Formula & Space group & System & experiment & Method & Result \\
\hline
Ni2ZnGe3 & C2221 & (210) surface, no spin & - & DFT-r2SCAN & surface energy 1.2 J/m² \\
L12 ZrAl3 & - & - & ZrAl3 (I4/mmm): volume = 17.28 Å³/atom (diffraction) & DFT-r2SCAN & volume 17 Å³ per atom \\
monoclinic Ba4Ti4Ge5O22 & C2/m, #12 & - & - & DFT-HSE06 & theoretical band gap 4.0 eV \\
orthorhombic SnGe2 & Pmma, #51 & (001)-oriented surface & - & DFT-r2SCAN & surface energy 0.7 J/m² \\
triclinic LiBTeO5 & P-1, #2 & (010)-oriented surface & - & DFT-r2SCAN & surface energy 0.6 J/m² \\
triclinic Sn7Ge15IrO44(AsO4) & P1, #1 & - & - & DFT-r2SCAN & density 5.19 g/cm³; energy above competing phases 92 meV/atom; cohesive energy 4.84 eV/atom \\
cubic ZrV2O7 & Pa-3, #205 & - & - & DFT-r2SCAN & net magnetic moment 0.0 μB per atom \\
calcium-ferrite-type CaGa2O4 & - & - & - & HSE06's gap, shifted by Allen-Heine-Cardona theory (r2SCAN) and a learned potential's expansion (of a structure that only it relaxed) & band gap at 300 K, with r2SCAN's phonons 4.37 eV \\
cubic Sr3NTe & Pm-3m, #221 & - & - & DFT-PBEsol & theoretical band gap 0.0 eV \\
monoclinic CsMgSc23Hf6Se32S16 & P2/m, #10 & - & - & r2SCAN+rVV10 & share of the equilibrium shape on its main form of face 80 %; flatness of the equilibrium shape 7.01; elongation of the equilibrium shape 1.06; formation energy of a 5 nm particle -1.831 eV per atom \\
MnP-type RhSb & - & (011)-oriented surface & - & DFT-r2SCAN & work function 4.7 eV \\
1T-CoSe2 & - & - & CoSe2 (Pa-3): volume = 16.76 Å³/atom (diffraction) & r2SCAN+rVV10 & volume 18 Å³ per atom \\
cubic Li3TeF & Pm-3m, #221 & - & - & DFT-r2SCAN & volume 15 Å³ per atom \\
triclinic BaLa2Si28N40 & P1, #1 & - & - & DFT-r2SCAN & net magnetic moment 0.0 μB per atom \\
monoclinic AgCu2O4 & P21/c, #14 & (100)-oriented surface & - & DFT-r2SCAN & work function 5.5 eV \\
tetragonal LiInTe2 & P-4m2, #115 & - & - & r2SCAN+rVV10 & shear modulus 12 GPa; Young's modulus 32 GPa \\
BiVO2F6 & Amm2 & - & - & DFT-HSE06 & theoretical least direct gap 3.61 eV; theoretical band gap with spin-orbit coupling 3.42 eV \\
triclinic Ag3SF & P1, #1 & - & - & DFT-HSE06 & theoretical band gap 0.9 eV \\
sapphire (Al2O3) & - & - & density = 4 g/cm³ (hexagonal) & r2SCAN+U & density 3.99 g/cm³ \\
rhombohedral CaY2Te4 & R-3m, #166 & - & - & DD-RSH-CAM with spin-orbit coupling & theoretical excess of the least direct gap over the band gap by DD-RSH-CAM 0.81 eV \\
tetragonal CsSc3Os2Sn & I4/mmm, #139 & - & - & DFT-r2SCAN & formation energy -0.4 eV per atom \\
Fe2AlB2 & P2/m & elements: metals & - & DFT-r2SCAN & energy of the cheapest swap of two unlike atoms 2.19 eV \\
tetragonal Sr2HgTe2 & P4/nmm, #129 & - & - & r2SCAN+rVV10 & net magnetic moment 0.0 μB per atom \\
orthorhombic BaPd2Sn & Pnma, #62 & (001)-oriented surface & - & DFT-r2SCAN & surface energy 0.7 J/m² \\
monoclinic RbCa8Ga9Ta2WSi6O42 & C2, #5 & - & - & r2SCANh & density 4.67 g/cm³; energy above competing phases 23 meV/atom \\
orthorhombic Sr5Cr2O7 & Immm, #71 & - & - & DFT-HSE06 & theoretical least direct gap 2.51 eV \\
triclinic AgSc3S4Cl2 & P1, #1 & - & - & DFT-HSE06 & theoretical least direct gap 2.76 eV; theoretical band gap with spin-orbit coupling 2.58 eV \\
triclinic Cu29Se16 & P1, #1 & - & - & DFT-r2SCAN & volume 18 Å³ per atom \\
monoclinic K2LiVO4 & C2/m, #12 & - & - & DFT-r2SCAN & electron self-trapping energy 0.95 eV; depth of the self-trapped electron's level 2.10 eV; depth of the level of an electron self-trapped on V 2.10 eV \\
rhombohedral Na7Bi2Nb5O21 & R-3, #148 & (0001)-oriented surface & - & DFT-r2SCAN & surface energy 0.4 J/m² \\
FeVO4-I & - & - & density = 3.6 g/cm³ & r2SCAN+U & density 3.64 g/cm³; energy above competing phases 0 meV/atom \\
monoclinic Zr7VFeNi7As8 & Pm, #6 & - & - & DFT-r2SCAN & formation energy -0.9 eV per atom \\